Computed values

| Formula | Space group | experimental value | Functional | Shear modulus [GPa] | Young's modulus [GPa] | Poisson ratio | Density [g/cm³] | Hydrostatic bulk modulus [GPa] | Universal anisotropy index |
|---|---|---|---|---|---|---|---|---|---|
| nickel sulfide (Ni2S3) | R-3c | - | r2SCAN | 51.2 | 133 | 0.30 | 4.77 | 110 | 0.12 |
| monoclinic Ga2S3 | - | density 3.65 g/cm³ (298 K), bulk modulus 47 GPa (powder, high-pressure X-ray diffraction) | r2SCAN | 26.8 | 65.6 | 0.22 | 3.58 | 38.8 | 1.0 |